Calculated properties

According to r2SCAN+D3(BJ), Hf4TiS5Se5 [P3m1] (+2% biaxial strain in the (0001) plane) has a calculated bandgap of 0.36 eV.

According to r2SCAN meta-GGA, Au3Pt5 [R-3m] (constrained to the Pt5Pd3 lattice) has a calculated bandgap of 0.00 eV.

According to HISS, TaAs [I41md] (-1% uniaxial strain along [100]) has a calculated bandgap of 0.00 eV.

At the r2SCAN meta-GGA level, BGa2In2Sb5 [R3m] shows a calculated bandgap of 0.00 eV.

At the B3LYP level, HfS2 [Pnma] shows a calculated bandgap of 1.78 eV. When HfS2 (P-3m1) is measured, the band gap is 2.06 eV (an indirect gap, at 20 K, by optical transmittance and thermoreflectance, on a single crystal).

At the HSE06+D3(BJ) level, HfS4Se2Sn2 [C2/m] (constrained to the Sn2PtS4Se2 lattice) shows a calculated bandgap of 0.74 eV.

At the PBE0 level, Zr3GeO8 [I-42m] shows a calculated bandgap of 6.54 eV.

According to GGA-PBEsol, As3Ga2In3Sb2 [Imm2] (uniaxially strained by +1.5% along [010]) has a calculated bandgap of 0.00 eV.

At the r2SCANh level, CrCu2GaO4 [P-3m1] (parallel spin configuration) shows a calculated bandgap of 2.39 eV. In experiments on CuGa0.5Cr0.5O2 (alloy, rhombohedral delafossite, R-3m), the optical gap is 3.2 eV (film, 10 K, UV-Vis transmittance).

According to GAM, Co2La2NiPt [Pmma] (Pmma-type order, 0% pairs of dissimilar atoms) has a calculated bandgap of 0.00 eV.

At the DFT-LDA level, C2H12N12O4 [C2/c] (at 4 GPa) shows a calculated bandgap of 1.74 eV.

According to WC, Ag2GeS3 [Cc] has a calculated bandgap of 0.36 eV. Measurements on Ag2GeS3 (Cmc21) find a band gap of 1.98 eV (optical absorption edge).

According to B3LYP, AlLa3O6 [R-3] (at p = 9 GPa) has a calculated bandgap of 5.78 eV.

At the HSE06 hybrid DFT level, Hf4Pd4TlInSb2 [I-4] shows a calculated bandgap of 0.54 eV.

According to SCAN0, Cu2ZnI4 [Fmm2] has a calculated bandgap of 3.97 eV. Measurements on Cu2ZnI4 (I-42m) find a band gap of 3.1 eV (film, optical absorption).

At the r2SCAN meta-GGA level, CoFe10Pd [C2/m] (uniaxially strained by +1% along [010]) shows a calculated bandgap of 0.00 eV.

At the r2SCAN meta-GGA level, Ir2O12Sb5 [C2/m] (constrained to the Ir2Bi5O12 lattice) shows a calculated bandgap of 0.00 eV.

At the GGA-PBEsol level, Hf3Mo4N7 [C2/m] (constrained to the Hf3V4N7 lattice) shows a calculated bandgap of 0.00 eV.

At the HSE06 hybrid DFT level, Cr3La2Si [P63/mmc] shows a calculated bandgap of 0.00 eV.

According to HSE06 hybrid DFT, Ba4Bi4GeSn [Cm] (+2.4% isotropic strain within the (010) plane) has a calculated bandgap of 0.00 eV.

At the HSE06 hybrid DFT level, Ti6Ge2Pt [P-62m] shows a calculated bandgap of 0.00 eV.

At the GW (G₀W₀@LDA) level, Br2Sn [Pnma] shows a calculated bandgap of 3.44 eV. In experiments on it, the band gap is 3.4 eV (powder, 300 K, diffuse reflectance).

According to r2SCAN+rVV10, C16H11ClO [P1] (uniaxially strained by +2.25% along [010]) has a calculated bandgap of 2.38 eV.

According to r2SCAN meta-GGA, Al6GdY2Zn6 [Fmmm] has a calculated bandgap of 0.00 eV.